DFT results

Task: estimate the DFT (PBEsol) result for AgAlSe2 (space group #115) (remark: doubtful: it relaxed to a cell whose proportions differ from the given one's by over 8%).
Answer: volume per atom 24.1 Å³ per atom
Experiment gives AgAlSe2 (I-42d) a volume of 23.83 Å³/atom (diffraction).

Q: What does PBEsol+D3(BJ) give for Ga2AlP3 (space group Cm) (Cm order with 50% unlike pairs)?
A: The volume per atom is 20.1 Å³ per atom.